Compound, Symmetry, Case, Theory, Remark, Result, experiment
NbMo2Pt2Si6, Cm, -, PBEsol, -, volume 14.3 Å³/atom, -
barium aluminum telluride BaAl2Te4, P4/nbm, -, r2SCAN, -, volume 36.0 Å³/atom, volume 34.77 Å³/atom (diffraction)
Ca3Ag2Zn2P4, P-3m1, "Y substituting for Ca (next to 3 Ag, 6 P and 3 Zn), 1 in 9", vdW-DF-cx, -, density of states within about 0.4 eV of the Fermi level 0.216 states/eV per atom, -
Hf5NbPd4Al6 intermetallic, Amm2, -, r2SCAN, -, density of states within about 0.4 eV of the Fermi level 0.533 states/eV per atom, -
Rh2Pd13 intermetallic, P-1, -, r2SCAN, "doubtful: a missing or small moment may come from starting with too little spin, or none", largest spin moment on one atom 0.001 μB, -
rubidium potassium copper phosphide Rb3K2CuP2, R-3m, -, PET-OMat-S (machine-learned potential), -, shear modulus (Hill average) 11.76 GPa; Young's modulus (Hill average) 28.67 GPa; elastic constant C11 32.39 GPa; elastic constant C12 12.46 GPa; elastic constant C13 5.31 GPa; elastic constant C33 42.38 GPa, -
TaWMo6 intermetallic, P4/mmm, -, r2SCAN, -, lattice constant a 4.482 Å; lattice constant c 6.335 Å, -
Ta3IrRu3Al intermetallic, I4mm, -, PET-OMat-S (machine-learned potential), -, volume 15.5 Å³/atom, -
InB4P5, Imm2, "Si(In) center, 1-in-5 replacement", PET-OMAD-S (machine-learned potential), -, substitution energy -0.61 eV, -
CuAlI4, I-4, "In substituting for Al, 1 in 5", DD-RSH-CAM, -, calculated widest gap near the Fermi level 4.563 eV; calculated gap between filled and empty levels 4.563 eV, -
silver sulfide AgS2, Pa-3, "(001) face, d_slab = 12.2 Å", BEEF-vdW, doubtful: it includes the strain energy of another functional's geometry, surface energy 0.26 J/m2, -
Sc6NiZn5 intermetallic, Cmmm, "(010) face, d_slab = 20.8 Å", LDA, -, density of states within about 0.2 eV of the Fermi level 0.863 states/eV per atom, -
hafnium titanium platinum selenide HfTiPt2Se8, -, free-standing 2D crystal, PBEsol, -, electron affinity 4.53 eV, -
Cd4MnS4Se, I-4, "(100) surface, 9.2 Å film", HSE06, -, surface energy 0.65 J/m2, -
K2RuCl4Br2, I4/mmm, "(100) surface, 10.4 Å film", vdW-DF-C09, -, density of states within about 0.2 eV of the Fermi level 0.684 states/eV per atom; spin polarisation near the Fermi level -99.89 %; largest spin moment on one atom 1.363 μB, -
PdCuNa2K2S4, Cm, -, HSE06, -, density of states within about 0.4 eV of the Fermi level 0.182 states/eV per atom, -